Calculated properties

HfVSe4 in P2/m, sheet, 2 layers by LDA => vacuum work function 5.57 eV
rocksalt lead selenide by PBEsol => G_Hill 29.62 GPa, Hill-averaged Young's modulus 75.16 GPa, elastic constant C11 136.7 GPa, elastic constant C12 12.90 GPa, elastic constant C44 17.18 GPa, Poisson's ratio (Hill) 0.269; vs experiment: shear modulus = 25.4 GPa, Young's modulus = 64.8 GPa, C11 = 123.7 GPa (300 K), C12 = 19 GPa (300 K), C44 = 15.9 GPa (300 K), Poisson's ratio = 0.291 (isotropic average of measured elastic constants)
Zn2SeTe in R3m, (11-20) surface, 8.3 Å film by LDA => IP 5.66 eV
Ga4Al3As7 in R3m, Sn substituting for Al (site 2 of 3), 1 in 9 by r2SCAN => substitutional energy 2.10 eV
NaSb in P21/c, (001) surface, 11.2 Å film by HSE06@PBE => EA 2.52 eV
iridium, neutral O interstitial (O_i), 27-atom supercell, referenced to the pure elements by SevenNet-l3i5 (machine-learned potential) => energy of formation 2.76 eV
ZrNbC2(11-20) surface in R-3m, thickness t = 6.4 Å by PBE (remark: doubtful: it includes the strain energy of another functional's geometry) => surface energy per unit area 3.10 J/m²
BiSbTe3 in R3m, nanosheet, 2-layer by PBE+D3(BJ) => hole effective mass m_h* harmonically averaged over directions 0.238 mₑ
MoMn in Cmmm, (010) surface, 16.9 Å film by PBEsol (remark: doubtful) => calculated band gap 0.00 eV
ferroelectric lithium tantalate(11-20) surface in R3c, thickness t = 10.3 Å by r²SCAN+D3(BJ) => surface energy per unit area 1.65 J/m²
In2Ga4SeS5, neutral vacancy on the S sublattice (V_S) (site 1 of 5) in a sheet, calculated in a cell of 36 atoms by r2SCAN (remark: doubtful) => EA 4.71 eV
CdZnSe2(11-20) surface in R3m, thickness t = 4.1 Å by revPBE => IP 5.58 eV